crystal; symmetry; functional; volume [Å^3/atom]; lab value
W2Co3Ni3; P63/mmc; DFT-r2SCAN; 11.4; -
orthorhombic BiIrS; Pca2₁, No. 29; vdW-DF3-opt2; 19.8; -
orthorhombic AlCrF₆; Imma, No. 74; DFT-r2SCAN; 15.1; -
LaYMn4; F-43m; DFT-r2SCAN; 21.4; -
Y2CoCu; Fm-3m; DFT-PBE; 19.9; -
tetragonal CaFe₂PdO₅; P4/mbm, No. 127; DFT-r2SCAN; 11.4; -
cubic perovskite CsHgF₃; Pm3̄m, No. 221; r2SCAN+rVV10; 18.9; volume 19.09 Å³/atom (diffraction)
orthorhombic AsP; Cmc2₁, No. 36; r2SCAN+rVV10; 21.6; -